[r²SCAN] ordered MgS0.5Se0.5 (space group P3m1, no. 156): lattice constant a = 4.105 Å, cell length c = 13.34 Å
[PBEsol] WMoC(11-20) slab (space group P3m1, no. 156), 7.6 Å film: workfunction = 4.22 eV
[PW91] tin antimonide (SnSb) (space group P4/mmm, no. 123): density of states within about 0.2 eV of the Fermi energy = 0.571 states/eV per atom
[PBE] InGaO3 (space group R-3), (0001) surface, 9.5 Å film: ⟨dNN⟩ = 2.010 Å, geometric slab thickness excluding atomic radii = 7.350 Å, shortest interatomic contact = 1.931 Å
[LDA] GaBP2 (space group R3m, no. 160), neutral Ga-on-P antisite (next to 3 B and 1 Ga), under +1.6% of biaxial strain in the (0001) plane ({111} on the underlying cubic axes), 28-atom cell, from the pure elements (remark: doubtful: it includes the strain energy of another functional's geometry): ΔEf = 1.56 eV
[PBE] zincblende gallium nitride(110) slab (space group F-43m, no. 216), 11.3 Å film: ⟨dNN⟩ = 1.933 Å, geometric slab thickness excluding atomic radii = 9.716 Å, shortest interatomic contact = 1.862 Å
[PBE] Ta6AlSiC4 (space group P-6m2, no. 187), As substituting for Si, 1 in 4: density of states within about 0.4 eV of the Fermi energy = 0.348 states/eV per atom
[PBE] Co3NiSi4 (space group P21), (100) surface, 8.9 Å film: ⟨dNN⟩ = 2.265 Å, geometric slab thickness excluding atomic radii = 8.438 Å, shortest interatomic contact = 2.202 Å
[PET-OMAD-S (machine-learned potential)] Zn2BVAs4 (space group I-4, no. 82): E_f = 0.09 eV atom⁻¹
[PBE+D3(BJ)] ordered GaTe0.5Se0.5 (space group P63mc, no. 186), Ge substituting for Ga (next to 1 Ga and 3 Te), 1 in 16: lattice constant a = 3.943 Å, cell length c = 16.25 Å, average bond length at the dopant site (4 nearest neighbors) = 2.629 Å, ΔV/V (per-atom volumes) = -0.662 %
[PBE+D3(BJ)] ZrTiN2I2 (space group Pmm2, no. 25), isolated sheet, 2 layers (remark: doubtful): E_vac − E_CBM = 4.96 eV
[PBE+D3(BJ)] Al7GaTe4Se4 (space group R3m, no. 160): hole effective mass (harmonic mean over directions) = 0.311 m_e, Al2TeSe–Ga2TeSe mixing energy (R3m endmembers as reference) = 3.418 meV/atom
[LDA] HfSnPt2S8 (space group C2/m) (remark: doubtful: it includes the strain energy of another functional's geometry): E_f = -0.75 eV atom⁻¹
[PBEsol] InAlPAs(11-20) slab (space group R3m, no. 160), 4.1 Å film: E_vac − E_CBM = 3.72 eV
[PET-OMAD-S (machine-learned potential)] ZrTiSn3Se10 (space group Cm, no. 8) (remark: doubtful: it includes the strain energy of another functional's geometry): Zr2Sn3Se10–Ti2Sn3Se10 mixing energy (C2/m endmembers as reference) = 1.085 meV/atom
[r2SCAN+rVV10] NbSnS2Se2 (space group Cm, no. 8) (remark: doubtful: it includes the strain energy of another functional's geometry): E_f = -0.73 eV atom⁻¹
[r²SCAN] Al4PAsSb2 (space group P1, no. 1), neutral Sb vacancy (site 2 of 2), 32-atom cell, from the pure elements (remark: doubtful: it includes the strain energy of another functional's geometry): ΔEf = 2.89 eV
[MACE-MPA-0 (machine-learned potential)] yttrium oxide (Y2O3) (space group Pccn, no. 56): mean atomic volume = 15.2 A^3/atom; vs measured: Y2O3 (Ia-3): volume = 15.07 Å³/atom (298 K, diffraction)
[PBEsol] indium monosulfide (InS) (space group P63/mmc, no. 194), isolated sheet, 2 layers: electron band mass = 0.21 m_e
[rev-vdW-DF2] NbWTe4 (space group P-6m2, no. 187): bulk modulus B = 40 GPa
[PBEsol] SnSiGe2O8 (space group P-1, no. 2): calculated band gap = 1.87 eV
[SevenNet-0 (machine-learned potential)] InGa2Al3N6 (space group P3m1, no. 156), neutral H interstitial, 36-atom cell, from the pure elements: ΔEf = 0.60 eV
[HSE06@PBE] CdH2O2 (space group P-3m1), sheet, 2 layers: calculated band gap = 3.64 eV; vs measured: CdH2O2 (P-3m1): band gap = 4.45 eV (nanostructure, 40 nm, optical absorption)
[optB86b-vdW] BiSbSe2Te (space group C2/m, no. 12), isolated sheet, 1 layer: calculated minimum direct band gap = 1.144 eV; vs measured: bulk BiSbSe2Te (tetradymite solid solution, R-3m): band gap = 0.3 eV (77 K, scanning tunneling spectroscopy)